Task: estimate the HSE03 result for SnHf3S3Se5 (No. 156).
Answer: computed min. direct gap 1.473 eV

Task: estimate the GW (G0W0 from PBE) result for zinc-blende gallium monophosphide (No. 216).
Answer: computed min. direct gap 2.324 eV
In experiments on it, the smallest direct gap is 2.78 eV (E0 end point of the alloy series).